formula & symmetry & case & functional & remark & average volume per atom [Å³ per atom] & experimental value \\
\hline
body-centered cubic silver & - & at 2.5 GPa & MACE-MPA-0 (machine-learned potential) & - & 17.7 & Ag (Fm-3m) at ambient pressure: volume = 17.06 Å³/atom (diffraction) \\
AlIr₇ & Fm-3m & - & vdW-DF3-opt2 & - & 14.2 & - \\
InGdSe₂ & R-3m & - & MACE-MPA-0 (machine-learned potential) & - & 29.8 & - \\
NbNaS₃ & Amm2 & - & DFT (PBEsol) & - & 22.1 & - \\
HfSrBaS₄ & Cmmm & -0.5% biaxial strain in the (001) plane & hybrid DFT (HSE06) & - & 26.5 & - \\
CoCr & P4/mmm & - & MEAM (force field) & doubtful: it relaxed to a cell whose proportions differ from the given one's by over 8% & 11.3 & - \\
GaCuCl₄ & P-1 & - & SevenNet-0+D3(BJ) (machine-learned potential) & - & 23.8 & GaCuCl4 (P-42c): volume = 24.90 Å³/atom (288 K, diffraction) \\
Pt₃Pd₃Ta₂ & Pmmm & - & hybrid DFT (HSE06) & - & 15.3 & - \\